Computed values

| Formula | Symmetry | System | Functional | Remark | Result | experimental value |
|---|---|---|---|---|---|---|
| GeSi3 | Pmmn | (001) biaxial strain, ε_∥ = +3%, ε_⊥ = 0 | r²SCAN | - | calculated direct gap E_g,dir 0.738 eV | - |
| SrAgPO4 | I-4 | constrained to the CaAgPO4 lattice | PBE0 | - | calculated direct gap E_g,dir 5.236 eV | - |
| Ga4BP5 | R3m | - | HSE06 | - | calculated direct gap E_g,dir 1.416 eV; hole effective mass (harmonic mean over directions) 0.237 m₀ | - |
| Nb2O5 | C2/m | - | HSE06 | - | calculated direct gap E_g,dir 4.146 eV | Nb2O5 (orthorhombic, Pbam): band gap = 3.5 eV |
| BaSrF2Br2 | P4mm | - | DD-r2SCANH | - | calculated direct gap E_g,dir 7.542 eV | - |
| In3Ga2P2Bi3 | C2 | - | r2SCAN+D3(BJ)+SOC | doubtful: the gap is so narrow that the bands may be crossed or inverted | calculated direct gap E_g,dir 0.110 eV | - |
| KAlO2 | Pna21 | - | AM05 | - | calculated direct gap E_g,dir 3.958 eV | - |
| HfSnS2Se2 | Imm2 | - | r²SCAN | - | calculated direct gap E_g,dir 0.324 eV | - |
| GeSi2 | I4_1/amd | +1% uniaxial deformation along [100] | HSE06 | - | calculated direct gap E_g,dir 0.983 eV | - |
| Ag2HgI4 | P-42m | - | DD-PBE0 | - | calculated direct gap E_g,dir 2.386 eV | Ag2HgI4 (I-4): band gap = 2.45 eV (nanostructure, diffuse reflectance) |
| Tl2PtF6 | Fm-3m | on the lattice of Cs2PtF6 | HSE06 | - | calculated direct gap E_g,dir 4.548 eV | - |
| hexagonal Na3Sb | P6_3/mmc | - | HSE06 | - | calculated direct gap E_g,dir 1.088 eV | band gap = 1.1 eV (hexagonal, Na3As type, n-type) |
| Al5As3Sb2 | Imm2 | - | SCAN | - | calculated direct gap E_g,dir 0.947 eV | - |
| MoSnS4 | I-4 | constrained to the HfSnS4 lattice | TASK | - | calculated direct gap E_g,dir 0.377 eV | - |
| Cd5Se3Te2 | Imm2 | (010) plane strained biaxially by +1.6% | DD-r2SCANH+SOC | - | calculated direct gap E_g,dir 1.387 eV | CdSe0.6Te0.4 (hexagonal, P63mc): band gap = 1.55 eV (film, optical absorption) |
| Ba3Pb2SnS6 | C2 | - | HSE06 | - | calculated direct gap E_g,dir 2.577 eV | - |